Within GAM, Al<sub>6</sub>C<sub>3</sub>N<sub>2</sub> in R-3m is found to have a V/N of 11 A^3/atom. As measured, Al6C3N2 (R-3m) has a volume of 11.08 Å³/atom (diffraction).
Ag2AlGaSe4 in I-4 was studied in DFT-PBEsol, where its V/N equals 24 A^3/atom.
C<sub>18</sub>H<sub>4</sub>Cl<sub>4</sub>N<sub>4</sub>S<sub>4</sub> in P-1 (under 1 GPa) was studied in HSE06+D3, where its V/N equals 13 A^3/atom. In experiments on C18H4Cl4N4S4 (P-1) at ambient pressure, the volume is 13.47 Å³/atom (93 K, diffraction).
Cu9In2Ge in I4/mmm (I4/mmm order with 67% unlike pairs) was studied in DFT-PBEsol, where its V/N equals 13 A^3/atom.